## orthorhombic Ag₂RuW (space group Amm2, #38)
GGA-PBEsol results
volume: 16 A^3/atom

## trigonal ordered Mg₀.₂₅Cd₀.₇₅Se₀.₂₅Te₀.₇₅ (space group P3m1, #156), +0.75% uniaxial deformation along [112̄0]
GGA-PBEsol results
volume: 32 A^3/atom

## tetragonal AgAl₃Ti₄ (space group I4/mmm, #139)
r²SCAN results
volume: 16 A^3/atom

## h-Al₂Ti, -3% (100) biaxial strain
HSE results
volume: 15 A^3/atom
lab value: unstrained Al2Ti (Cmmm): volume 16.09 Å³/atom (diffraction)

## Nb2CuCS2 (space group P3m1), at 2.5 GPa
GGA-PBEsol results
volume: 14 A^3/atom

## WNb6Pd (space group I4/mmm)
AM05 results
volume: 17 A^3/atom

## rhombohedral F₆HfSr (space group R3̄m, #166)
rev-vdW-DF2 results
volume: 14 A^3/atom
lab value: F6HfSr (P21/c): volume 15.94 Å³/atom (293 K, diffraction)

## rhombohedral ordered Cd₀.₆Hg₀.₄Se (space group R3m, #160), +1% (101̄0) biaxial strain
PBEsol+D3(BJ) results
volume: 29 A^3/atom

## cubic Ag₃Pt (space group Pm3̄m, #221)
r²SCAN results
volume: 17 A^3/atom

## rhombohedral N₂O₂Pt (space group R3̄m, #166), +4.5% (0001) biaxial strain
rev-vdW-DF2 results
volume: 14 A^3/atom

## orthorhombic STe₂Zn₃ (space group Imm2, #44)
BEEF-vdW results
volume: 27 A^3/atom

## zinc-blende InN
PET-MAD-S 1.6 (machine-learned potential) results
volume: 16 A^3/atom
lab value: InN (P63mc): volume 15.39 Å³/atom (diffraction)

## YIrNiP2 (space group I-4m2)
MACE-MPA-0 (machine-learned potential) results
volume: 15 A^3/atom

## orthorhombic Au₃Pd (space group Pmm2, #25)
r2SCAN+rVV10+SOC results
volume: 16 A^3/atom

## B2 RuAl (space group Pm-3m), -3% uniaxial strain along [111]
HSE results
volume: 13 A^3/atom
lab value: unstrained RuAl (Pm-3m): volume 13.39 Å³/atom (diffraction)

## tetragonal BaP₂Rh₂ (space group I4/mmm, #139)
r2SCAN+D3(BJ)+SOC results
volume: 19 A^3/atom